Calculated properties

r2SCAN+rVV10 gives Ba₃Se₂F₂ [I2₁3] a mean atomic volume of 27.2 Å³/atom. DFT (r2SCAN) gives TlCu₅Se₃ [P1] an enthalpy of formation of -0.16 eV per atom. DFT (r2SCAN) predicts that a (10-14) slab of rhombohedral perovskite lanthanum gallate has a surface energy of 1.19 J/m2. DFT (r2SCAN) gives a (105) slab of YThN₂ [I4₁/amd] an electron work function of 2.30 eV. DFT (PBE) predicts that a (001) slab of CsRh₂Si₂ [I4/mmm] has an electron work function of 1.18 eV. hybrid DFT (HSE06) gives Pb₂MgWO₆ (lead magnesium tungstate) [Fm-3m] a calculated energy gap of 3.49 eV. DFT (PBE) predicts that BaLaPt [Cmcm] has a calculated energy gap of 0.00 eV. r2SCAN+rVV10 predicts that YbPtGe [Pnma] has an enthalpy of formation of -1.12 eV per atom. hybrid DFT (HSE06) gives Li₃SrAlS₄ [P2₁/m] a calculated E_g^dir of 4.35 eV. DFT (r2SCAN) gives SrCa₂Pd [Cmcm] an enthalpy of formation of -0.39 eV per atom. DFT (r2SCAN) gives LiEuPt2P2 [P-3m1] a mean atomic volume of 16.9 Å³/atom. r2SCAN+rVV10 predicts that a (100) slab of NaY₂Ru [Fm-3m] has a surface energy of 0.65 J/m2. r2SCAN+D4 gives TaNbO5 [Cm] an enthalpy of formation of -3.01 eV per atom. PBEsol gives Si: the Si(001) surface with 1 N, 1 O and 1 Si added, structure 6b627e a total energy change from the initial state of 0.39 eV. hybrid DFT (HSE06) gives Sr₂Mg₂CuP₃ [P6₃/mmc] a calculated energy gap of 1.20 eV. DFT (r2SCAN) gives Au₂ZrGa [Fm-3m] a theoretical density of 12.71 g/cc, a cohesive energy of 4.31 eV per atom and a density of states at the Fermi energy of 0.299 per eV per atom. an optimally tuned hybrid (PBE-based) gives PbAlF₅ [P2/c] a tuned SR EXX fraction of 42.3 % and a quadratic spread of the Wannier function used to tune the functional of 0.64 Å². DFT (r2SCAN) predicts that Zr₂Pt₂GaAs [I-42d] has a mean atomic volume of 19.7 Å³/atom. DFT (r2SCAN) predicts that LaGaSi [I41md] has a mean atomic volume of 22.5 Å³/atom. DFT (r2SCAN) gives EuSiF6 [R-3m] (remark: the magnetic order is undecided) a magnetic moment per atom of 0.88 Bohr magnetons per atom. DFT (PBE) gives BaPt2 [Fd-3m] a theoretical density of 13.49 g/cc, a formation energy ΔE_cp relative to the most competing phases of -117 meV atom⁻¹, a cohesive energy of 5.09 eV per atom and a density of states at the Fermi energy of 0.56 per eV per atom. DFT (r2SCAN) gives ordered Ga₁.₁₂₅Al₀.₈₇₅O₃ [R3] a mean atomic volume of 9.1 Å³/atom. DFT (r2SCAN) gives CaLaPdGa [Amm2] a theoretical density of 5.69 g/cc, a formation energy ΔE_cp relative to the most competing phases of 47 meV atom⁻¹, a cohesive energy of 3.91 eV per atom and a density of states at the Fermi energy of 0.77 per eV per atom. DFT (r2SCAN) gives B2 TiRu [Pm-3m] a mean atomic volume of 14.4 Å³/atom. In experiments on it, the volume is 14.47 Å³/atom (diffraction).